DFT results

We ran r²SCAN on CaAl2Si2-type BaMg2As2 [P-3m1] and found that its ΔH_f is -1.1 eV/atom.
When rhombohedral intermetallic PtNi3Al4 [R3, No. 146] is calculated with WC (remark: doubtful: it includes the strain energy of another functional's geometry), the ΔH_f is -0.7 eV/atom.
In the lab, BiFeO3 (R3c) shows an ordered moment of 3.9 μB (for Fe, give or take 0.2, including the spin that spreads onto neighbouring oxygen, at 5 K, by inelastic neutron scattering, on a single crystal). When monoclinic BFO (BiFeO3) [C2/m, No. 12] is calculated with revPBE (remark: not the ground state), the D(E) averaged from about 0.4 eV below to about 0.4 eV above E_F is 0.526 states/eV per atom, the spin polarization near the Fermi level is -51.47 % and the highest spin magnetic moment among all atomic sites is 3.276 μB.
When tetragonal intermetallic NiRu [P4/mmm, No. 123] is calculated with PBEsol, the bulk modulus B is 288 GPa.
We ran PBEsol on hexagonal gold scandium oxide AuScO2 [P63/mmc, No. 194] and found that its V/N is 14 A^3/atom.
When cubic calcium titanium molybdenum oxide Ca2TiMoO6 [Fm-3m, No. 225] is calculated with PBE, the D(E) averaged from about 0.2 eV below to about 0.2 eV above E_F is 0.332 states/eV per atom.
We ran r²SCAN on tetragonal vanadium selenide V2Se5 [I4/mmm, No. 139] and found that its V/N is 34 A^3/atom.
Experimentally, Ba2MnMoO6 (Fm-3m) has a volume of 13.62 Å³/atom (diffraction). When double perovskite Ba2MnMoO6 is calculated with PET-OMat-S (machine-learned potential), the V/N is 14 A^3/atom.
Experiment gives MgTe (P63mc) a volume of 32.42 Å³/atom (diffraction). When wurtzite MgTe [P63mc] is calculated with PET-OMAD-S (machine-learned potential), the V/N is 33 A^3/atom.
When an atomically thin sheet of lithium bromide (LiBr) is calculated with HSE06@PBE, the computed lowest direct band-gap energy E_dir is 6.564 eV.
When L12 Fe3Pt [Pm-3m] is calculated with PBEsol (remark: without LO-TO splitting), the maximum zone-center phonon frequency (no LO-TO splitting) is 283 1/cm.
We ran AM05 on orthorhombic lead ruthenium oxide PbRuO4 [Cmmm, No. 65] and found that its net magnetization is 0.0 μB per atom.
When monoclinic magnesium zinc oxide MgZnO2 [Cm, No. 8] (Cm configuration, 50% heteroatomic pairs) is calculated with PBEsol, the energy per atom referenced to the Cm-ordered phase with 56% unlike pairs is 0.525 meV atom⁻¹.
When orthorhombic Ba2Ge2O5S [Pmm2, No. 25] is calculated with PBE, the V/N is 16 A^3/atom.
When monoclinic tantalum titanium carbide Ta3Ti2C5 [C2/m, No. 12] ([010] axis strained uniaxially by -1.5%) is calculated with PBEsol, the V/N is 10 A^3/atom.
When half-Heusler ZrCoBi is calculated with TASK, the effective mass of electrons is 1.26 m0.
We ran PET-OMat-S+D3(BJ) (machine-learned potential) on zinc-blende gallium antimonide [F-43m, No. 216] (-0.75% (110) biaxial strain) and found that its V/N is 28 A^3/atom.
When cubic perovskite SrNbO3 ([001] axis strained uniaxially by -3%) is calculated with PW91, the D(E) averaged from about 0.2 eV below to about 0.2 eV above E_F is 0.232 states/eV per atom.
We ran PET-MAD-S 1.6 (machine-learned potential) on cubic potassium tin sulfide K4SnS4 [P-43m, No. 215] and found that its V/N is 30 A^3/atom.
When orthorhombic RbTiOSe [Pmm2, No. 25] is calculated with PBEsol, the net magnetization is 0.2 μB per atom.
Experimentally, CaB6 (Pm-3m) has a bulk modulus of 170 GPa (powder, synchrotron XRD in a diamond anvil cell at room temperature). When cubic calcium hexaboride (CaB6) [Pm-3m, No. 221] is calculated with LDA, the bulk modulus B is 156 GPa.
We ran PET-OMAD-S (machine-learned potential) on rhombohedral copper bismuth sulfide CuBiS3 [R3c, No. 161] (pressure: 6 GPa) and found that its enthalpy relative to the R-3c phase is -209.9 meV atom⁻¹.
We ran PBEsol on rhombohedral indium aluminum oxide InAlO3 [R-3c, No. 167] and found that its a-axis lattice constant is 5.182 Å, its lattice constant c is 12.84 Å, its calculated density is 6.330 g/cm^3 and its mean nearest-neighbor separation is 1.943 Å.
Experimentally, unstrained CaF2 (Fm-3m) has a volume of 13.58 Å³/atom (diffraction). We ran r2SCAN+D3(BJ) on cubic calcium fluoride ([001] axis strained uniaxially by +1%) and found that its V/N is 13 A^3/atom.
When triclinic SbAsTa2O8 [P1, No. 1] is calculated with HSE06@PBE, the computed energy band gap is 3.9 eV.
We ran GFN1-xTB (tight binding) on rhombohedral niobium tin sulfide Nb3SnS8 [R3m, No. 160] (remark: doubtful: it relaxed to a cell whose proportions differ from the given one's by over 8%) and found that its V/N is 16 A^3/atom.
Experimentally, GaAlO3 (alloy, R-3c) has a band gap of 6.45 eV (film, XPS energy-loss onset). We ran HSE06@PBE on rhombohedral gallium aluminum oxide GaAlO3 [R32, No. 155] (+1.5% (0001) biaxial strain) and found that its computed lowest direct band-gap energy E_dir is 5.551 eV.
We ran HSE03 on BaSrHf2O6 [Imm2] (at 20 GPa) and found that its computed energy band gap is 5.4 eV.
When rock-salt ZnO [Fm-3m] (-1% biaxial strain in the (001) plane) is calculated with PET-MAD-S 1.6+D3(BJ) (machine-learned potential), the lowest q = 0 optical phonon frequency ν_opt (minus sign if imaginary) is 230.6 1/cm.
When orthorhombic In2SbAs [Ima2, No. 46] is calculated with PBE+D3(BJ) (remark: doubtful: it includes the strain energy of another functional's geometry), the relative energy vs. P-4m2 ordering is 1.767 meV atom⁻¹.
Experimentally, La2TiO5 (Pnma) has a = 11.007, b = 3.944, c = 11.4 Å (293 K, diffraction, on the paper's own axes) and a density of 5500 kg/m³. When orthorhombic La2TiO5 is calculated with r²SCAN, the a-axis lattice constant is 11.03 Å, the lattice constant b is 3.925 Å, the lattice constant c is 11.44 Å, the calculated density is 5.443 g/cm^3, the mean nearest-neighbor separation is 2.074 Å and the minimum distance from Ti to its nearest neighbors is 1.785 Å.
When orthorhombic iron(II) selenide [Cmme, No. 67] (+1.5% (001) biaxial strain) is calculated with rVV10, the computed energy band gap is 0.0 eV.